{"compound": "tetragonal NiRuAl2", "space_group": "P4/mmm", "method": "r2SCAN meta-GGA", "lowest zone-center optical phonon frequency (negative if imaginary) [cm-1]": 169.6, "basal-plane ρe-ph at 300 K [uOhm cm]": 8.742, "c-axis resistivity due to electron-phonon scattering at 300 K [uOhm cm]": 8.571, "e-ph coupling constant": 0.198, "electron mean free path (EMFP) at 300 K [nm]": 17.96}
{"compound": "δ-tungsten mononitride", "method": "r2SCAN meta-GGA", "volume [Å³/atom]": 10.2, "experimental value": "volume 10.23 Å³/atom (diffraction)"}
{"compound": "cubic K3AgBr4", "space_group": "Pm-3m", "method": "DFT (PBEsol)", "average electron effective mass [m_0]": 0.29}
{"compound": "B19 MoIr", "method": "LDA+SOC", "density of electronic states g(E) within roughly 0.2 eV on either side of the Fermi level [states/eV per atom]": 0.687, "Fermi-surface average of vF [10⁵ m/s]": 5.405}
{"compound": "rhombohedral ScInN2", "space_group": "R3m", "method": "PET-OMAD-S (machine-learned potential)", "volume [Å³/atom]": 14.8}
{"compound": "zinc monoxide (ZnO)", "method": "PET-OMAD-S (machine-learned potential)", "arithmetic mean of the Voigt and Reuss shear moduli [GPa]": 38.40, "Young's modulus (Voigt–Reuss–Hill average) [GPa]": 105.7, "elastic modulus C11 [GPa]": 196.6, "elastic modulus C12 [GPa]": 123.2, "elastic modulus C13 [GPa]": 106.6, "elastic modulus C33 [GPa]": 217.3, "experimental value": "shear modulus 44.2 GPa, Young's modulus 129 GPa (approximate, value used for microwire), C11 209.7 GPa (single crystal), C12 117.7 GPa (hexagonal), C13 106.1 GPa (300 K), C33 210.9 GPa (single crystal)"}
{"compound": "trigonal RuAgCu2", "space_group": "P3m1", "method": "r2SCAN meta-GGA", "density of electronic states g(E) within roughly 0.2 eV on either side of the Fermi level [states/eV per atom]": 0.752, "Fermi-surface average of vF [10⁵ m/s]": 4.482, "arithmetic mean of the Voigt and Reuss shear moduli [GPa]": 53.24, "Young's modulus (Voigt–Reuss–Hill average) [GPa]": 144.9, "elastic modulus C11 [GPa]": 277.0, "elastic modulus C12 [GPa]": 175.9}
{"compound": "NaCl-type barium monotelluride", "system": "+1.5% uniaxial strain along [110]", "method": "GW (G0W0@PBE)", "calculated minimum direct band gap [eV]": 2.882}
{"compound": "cubic Laves phase LaPt2", "method": "WC", "density of electronic states g(E) within roughly 0.2 eV on either side of the Fermi level [states/eV per atom]": 0.376}
{"compound": "carbon dioxide-V", "method": "PBE0@PBE", "calculated minimum direct band gap [eV]": 11.06}
{"compound": "fluorite cadmium difluoride", "system": "+0.8% biaxial strain in the (001) plane", "method": "DFT-LDA", "strain energy Es [meV per atom]": 0.847, "average in-plane normal stress (+ tensile, − compressive) [GPa]": 1.696}
{"compound": "LuPd3", "space_group": "Pm-3m", "method": "DFT (PBE)", "calculated band-gap energy [eV]": 0.00, "experimental value": "band gap 0 eV (a metal, no gap)"}